Q: What does DFT (PBEsol) give for BaMgOS (P63mc)?
A: The volume is 22.0 Å³ per atom.

Task: estimate the r2SCAN meta-GGA result for Au3TaSe2Te2 (Cmm2).
Answer: bulk modulus 32 GPa

Task: estimate the r²SCAN+rVV10 result for VS2 (R-3m) (+0.8% biaxial strain in the (0001) plane).
Answer: density of states within about 0.2 eV of the Fermi level 0.325 states/eV per atom, mean Fermi velocity 2.881 10⁵ m/s, spin polarisation near the Fermi level 10.82 % and largest spin moment on one atom 0.994 μB

Q: What does DFT-LDA give for Al2Te3 (I41md)?
A: The volume is 33.6 Å³ per atom.

Q: What does HSE06 hybrid DFT give for kesterite Cu2ZnGeS4 (I-4)?
A: The calculated smallest direct gap is 1.905 eV.
In the lab, it shows a band gap of 2.25 eV (single crystal, spectroscopic ellipsometry at room temperature).

Task: estimate the MACE-MPA-0 (machine-learned potential) result for trigonal Ta2V3CN4 (P3m1).
Answer: elastic constant C44 64.34 GPa, Poisson's ratio (Hill average) 0.337, longitudinal speed of sound in a polycrystal 6.842 km/s, transverse speed of sound in a polycrystal 3.393 km/s and elastic Debye temperature 529.3 K

Q: What does DFT (PBEsol) give for orthorhombic titanium chromium tin oxide (TiCrSn2O8) (Immm)?
A: The calculated band gap is 0.00 eV.

Q: What does r2SCAN meta-GGA give for orthorhombic aluminum silicide (Al5Si) (Cmmm)?
A: The phonon-limited resistivity at 300 K is 4.7 μΩ cm.

Q: What does r2SCAN meta-GGA give for monoclinic Be2Zn2Te3S (Cm)?
A: The mean electronic relative permittivity is 7.026 and the long-wavelength refractive index (mean over directions) is 2.651.

Task: estimate the HSE06 hybrid DFT result for trigonal Al3As2Bi (P3m1) (in the Al3As2Sb lattice).
Answer: calculated band gap 0.72 eV

Q: What does DFT (PBEsol) give for BaRaCaSeO6 (F-43m)?
A: The Poisson's ratio (Hill average) is 0.254, the longitudinal speed of sound in a polycrystal is 5.587 km/s, the transverse speed of sound in a polycrystal is 3.210 km/s and the elastic Debye temperature is 441.1 K.

Q: What does N12 give for tetragonal Ti-Mo compound TiMo7 (P4/mmm) ((001)-plane biaxial strain: -3%)?
A: The density of states within about 0.2 eV of the Fermi level is 0.523 states/eV per atom, the energy relative to the unstrained cell is 48.72 meV/atom and the mean in-plane stress, positive in tension is -17.08 GPa.

Q: What does DFT (PBEsol) give for rhombohedral Zn7S6Se (R3m)?
A: The volume is 19.6 Å³ per atom.

Q: What does DD-r²SCANH+SOC give for Hf2TiS4Se2 (Cm)?
A: The calculated smallest direct gap is 1.562 eV.

Q: What does r²SCAN+SOC give for AlTe (Fm-3m) (on the lattice of GaTe)?
A: The density of states within about 0.2 eV of the Fermi level is 0.440 states/eV per atom.

Q: What does DFT (PBEsol) give for CaCu2Si2N (I4/mmm)?
A: The elastic constant C33 is 284.6 GPa, the elastic constant C44 is 53.97 GPa, the Poisson's ratio (Hill average) is 0.319, the longitudinal speed of sound in a polycrystal is 6.298 km/s, the transverse speed of sound in a polycrystal is 3.250 km/s and the elastic Debye temperature is 444.3 K.